Compound	Space group	Case	Theory	Remark	Result	measured
SSeV	-	2D slab, +1% biaxial strain in its plane	r2SCAN	doubtful	ionization energy 6.18 eV	-
Hf4SnZr3	Pmm2, no. 25	-1.5% uniaxial strain along [010]	MACE-MPA-0 (machine-learned potential)	-	average volume per atom 22.5 Å^3/atom	-
In2N5Sc2Y	Cm, no. 8	-2% biaxial strain in the (001) plane	MACE-MPA-0 (machine-learned potential)	-	elastic strain energy 11.03 meV atom⁻¹; ⟨σ∥⟩ (tension positive) -7.137 GPa	-
Co3Ni3Pd4	Cm, no. 8	-1.6% uniaxial strain along [100]	PBEsol	-	average volume per atom 12.2 Å^3/atom	-
Tl5Sb4Bi	I-4m2	-	PET-OMAD-S (machine-learned potential)	-	E_f 0.18 eV/atom	-
CNNbZr	P4/mmm, no. 123	-	r2SCAN	-	compression modulus 282 GPa	-
rock-salt CNb	-	+1.6% biaxial strain in the (001) plane	PBEsol	-	mass density 7.711 g cm⁻³; nearest-neighbor distance averaged over all atoms 2.213 Å; shortest Nb–neighbor distance in the first coordination shell 2.213 Å; distance from Nb to its farthest first-shell neighbor 2.260 Å; ε⊥ (normal to the (001) plane) -0.518 %	unstrained CNb (face-centred cubic, Fm-3m): density = 7.82 g/cm³
smithsonite (CO3Zn)	R-3c, no. 167	-	PBEsol	-	a-axis length 4.665 Å; c lattice constant 14.88 Å; mass density 4.454 g cm⁻³; nearest-neighbor distance averaged over all atoms 1.456 Å; shortest C–neighbor distance in the first coordination shell 1.293 Å; distance from C to its farthest first-shell neighbor 1.293 Å	a = 4.653 Å (smithsonite), density = 4.4 g/cm³ (smithsonite)
ZnS	P63mc	+1.5% uniaxial strain along [0001], other dimensions held	PBEsol	-	nearest-neighbor distance averaged over all atoms 2.329 Å; shortest Zn–neighbor distance in the first coordination shell 2.329 Å; distance from Zn to its farthest first-shell neighbor 2.343 Å	-
Os2ReSi2Y	Cmmm, no. 65	at 3 GPa	PBE	-	a-axis length 5.543 Å; cell parameter along the b axis 9.209 Å; c lattice constant 3.830 Å; mass density 12.09 g cm⁻³; nearest-neighbor distance averaged over all atoms 2.563 Å; shortest Os–neighbor distance in the first coordination shell 2.468 Å	-
Mn3NSn	R-3m, no. 166	+1.6% biaxial strain in the (0001) plane	r2SCAN	-	magnetization M 0.00 μB/atom	unstrained Mn3NSn (perovskite, Pm-3m): saturation moment per atom = 0.396 μB (ferromagnetic, per Mn atom)
S2W	P6_3/mmc, no. 194	+0.8% biaxial strain in the (0001) plane	PBE+D3(BJ)	-	average volume per atom 17.6 Å^3/atom	unstrained S2W (P63/mmc): volume = 17.68 Å³/atom (diffraction)
epsilon-NTa	P-62m, no. 189	+3% biaxial strain in the (0001) plane	WC	doubtful	density of states within about 0.2 eV of the Fermi energy 0.104 states/eV per atom	-
tetragonal O3SrZr	-	-	MACE-MPA-0 (machine-learned potential)	-	energy difference ΔE with respect to the Cmcm phase 4.18 meV atom⁻¹	-
ordered Ge0.5Si2.5N4	I-4, no. 82	+0.8% biaxial strain in the (001) plane	PBEsol	-	a-axis length 6.552 Å; c lattice constant 6.488 Å; mass density 3.876 g cm⁻³; nearest-neighbor distance averaged over all atoms 1.754 Å; shortest Si–neighbor distance in the first coordination shell 1.738 Å; distance from Si to its farthest first-shell neighbor 1.766 Å	-
CaCuO12V4	P-1, no. 2	-1.5% biaxial strain in the (001) plane	PBE	-	maximum spin magnetic moment on a single atom 0.587 μB; elastic strain energy 1.817 meV atom⁻¹; ⟨σ∥⟩ (tension positive) -1.080 GPa	-
Cd4HgS2Te3	Cm, no. 8	+2% biaxial strain in the (100) plane	PBE	-	average volume per atom 32.6 Å^3/atom	-
Na2NbO6Ta	Fm-3m, no. 225	-	PBEsol	-	G_Hill 112.0 GPa; polycrystalline Young's modulus (Hill) 283.2 GPa; elastic modulus C11 453.6 GPa; elastic modulus C12 74.23 GPa; elastic modulus C44 77.52 GPa	-
GeO8Si2Sn	Cmmm, no. 65	+1.6% biaxial strain in the (001) plane, other dimensions held	PBE	-	nearest-neighbor distance averaged over all atoms 1.867 Å; shortest Sn–neighbor distance in the first coordination shell 2.021 Å; distance from Sn to its farthest first-shell neighbor 2.106 Å	-
BiCaNi2Sb	P4/nmm, no. 129	-	PBE	-	E_f -0.39 eV/atom	-
Ag2As2Ce	P-3m1, no. 164	-1% biaxial strain in the (10-10) plane	PBE	-	elastic strain energy 2.018 meV atom⁻¹; ⟨σ∥⟩ (tension positive) -1.350 GPa	-
Co3Fe2Ni2Pt	Pmmm, no. 47	-1% biaxial strain in the (001) plane	PBEsol	-	magnetization M 1.47 μB/atom	-
C5Ta2Ti2V	R-3m, no. 166	+0.75% biaxial strain in the (0001) plane	r2SCAN	-	average volume per atom 10.4 Å^3/atom	-
CaZn2As2	P-3m1	-	PBEsol	-	frequency of the lowest Γ-point optical mode (negative values denote imaginary frequencies) 65.08 cm^-1	-